First-principles data

Crystal & Space group & Case & Functional & Remark & Result & measured \\
\hline
rhombohedral PbCdS$_{2}$ & R$\bar{3}$m & - & GGA-PBEsol & - & atomic volume 22.4 Å^3/atom & - \\
tetragonal MgZnSnSe$_{4}$ & I$\bar{4}$ & - & GGA-PBEsol & - & calculated band gap E$_{g}$ 1.20 eV & - \\
Gd2Mn12As7 & P-6 & - & PBE+U & - & atomic volume 14.8 Å^3/atom & - \\
orthorhombic ordered CsPbCl$_{2.5}$Br$_{0.5}$ & Cmmm & +1.5% shear strain between [010] and [100] & PBE0@PBE & - & calculated E$_{g}$ (direct) 3.267 eV & - \\
monoclinic ordered Ga$_{0.75}$Al$_{0.25}$N & Cm & - & GGA-PBEsol & - & atomic volume 11.1 Å^3/atom & - \\
LaMn2Ge2 & I4/mmm & +3.38% shear strain between [001] and [100] & GGA-PBE & - & density of states N(E) averaged over approximately E$_{F}$ ± 0.2 eV 0.670 states/eV per atom; spin polarization near the Fermi level -31.26 %; highest spin magnetic moment among all atomic sites 2.125 μB; energy relative to the unstrained structure 5.057 meV atom⁻¹; shear stress σ$_{s}$ 2.627 GPa & unstrained LaMn2Ge2 (I4/mmm): ordered moment 3 μB (for Mn, 2 K, neutron diffraction) \\
orthorhombic TiWO$_{5}$ & Pmn2$_{1}$ & +2.4% biaxial strain in the (001) plane, other dimensions held & r²SCAN & - & calculated E$_{g}$ (direct) 2.305 eV & - \\
rhombohedral ordered HgSe$_{0.5}$Te$_{0.5}$ & R3m & - & Stillinger-Weber (force field) & - & atomic volume 30.8 Å^3/atom & - \\
monoclinic LiAg$_{2}$FeF$_{6}$ & P2$_{1}$/c & - & PBE+U & - & unit-cell edge length a 5.619 angstrom; b-axis lattice constant 5.652 angstrom; c 9.731 angstrom; cell angle beta (conventional cell) 125.2 deg & - \\
trigonal MoTa$_{2}$ & P$\bar{3}$m1 & on the lattice of NbTa2 & LDA & - & density of states N(E) averaged over approximately E$_{F}$ ± 0.2 eV 1.004 states/eV per atom & - \\
monoclinic PtNi$_{4}$CuAl$_{6}$ & Pm & - & PET-OMat-S (machine-learned potential) & without LO-TO splitting & maximum zone-center phonon frequency (no LO-TO splitting) 367 cm-1 & - \\
trigonal Bi$_{8}$Se$_{3}$P & P3m1 & - & PBE+D3(BJ) & - & atomic volume 29.1 Å^3/atom & - \\